Simulation summary

PBEsol run on CsCl-type AuLi finished: density of states within about 0.2 eV of the Fermi level = 0.239 states/eV per atom, elastic constant C11 = 57.55 GPa, elastic constant C12 = 74.94 GPa, elastic constant C44 = 50.94 GPa
r2SCAN+rVV10 run on Au (space group Fm-3m) finished: volume = 17.4 Å³/atom [experimental value: volume 16.96 Å³/atom (diffraction)]